DFT results

[r2SCAN+rVV10] Hg4BeTe5 in I-4, no. 82, elements: metals: energy cost of the most favourable interchange of two atoms of different species = 0.26 eV
[r²SCAN] Sr2InNbO6 in I4/m, no. 87: cell volume per atom = 13.4 Å³/atom; vs lab value: Sr2InNbO6 (P21/c): volume 13.35 Å³/atom (diffraction)
[BEEF-vdW] orthorhombic perovskite lead zirconate in Pbam, no. 55: theoretical density = 7.77 g/cm3, formation energy with respect to competing phases = 4 meV atom⁻¹; vs lab value: density 8.3 g/cm³
[r²SCAN] (131) HfPd5 surface in Cmmm, no. 65: r²SCAN adsorption energy E_ads of molecularly adsorbed H2O = -1.00 eV
[r²SCAN] Sc5Ge2Sb2 in Cmce: cell volume per atom = 22.0 Å³/atom
[r²SCAN] samarium chromite in Pnma, no. 62: bulk modulus K = 202 GPa
[r2SCAN, against HSE06's band edges] Cu2GeTeS2 in Imm2, no. 44, substitutional Ni impurity at the Cu site: donor energy level below the bottom of the conduction band = 0.65 eV, min(E_T − E_V, E_C − E_T) for the deepest defect level = 0.35 eV, acceptor ionization energy ΔE_A from the valence band edge = 0.94 eV, classical carrier capture barrier ΔE_b = 0.44 eV, E_peak of the acceptor emission = 0.51 eV
[r²SCAN] Gd2GeB2O8 in Pbcn, (110) surface: surface energy per unit area = 1.14 J/m2
[r²SCAN] Ca9Si5 in P63/m: shear elastic modulus = 27 GPa, Young's modulus (Y) = 66 GPa
[r²SCAN] RbNi5Sb3 in Cmcm, no. 63: elongation ratio of the Wulff shape = 1.29, equilibrium morphology flatness = 1, surface area fraction of the dominant form on the equilibrium crystal shape = 19 %, area-averaged γ of the equilibrium crystal shape (ECS) = 0.816 J/m2, formation energy of a 5 nm nanoparticle = -0.052 eV/atom, sphericity (Wulff construction) = 0.95
[r²SCAN] ScCrC2 in Pnma, no. 62: bulk modulus K = 195 GPa
[r2SCAN+rVV10] Cd12Zn3SnSe16 in I-43m: theoretical density = 5.50 g/cm3, formation energy with respect to competing phases = 37 meV atom⁻¹, cohesive energy = 2.81 eV/atom
[r²SCAN] Pd3Pt2Sb in Cmmm, no. 65: cell volume per atom = 15.8 Å³/atom
[r²SCAN] (10-13) GdPt2Sn surface in P6_3/mmc, no. 194: surface energy per unit area = 1.23 J/m2
[r²SCAN] Y3Ir in Pnma, no. 62: bulk modulus K = 63 GPa
[r2SCAN+rVV10] Cu2ZrTe3 in C2/m, no. 12: theoretical density = 6.70 g/cm3, cohesive energy = 4.22 eV/atom, density of states at the Fermi energy = 0.025 per eV per atom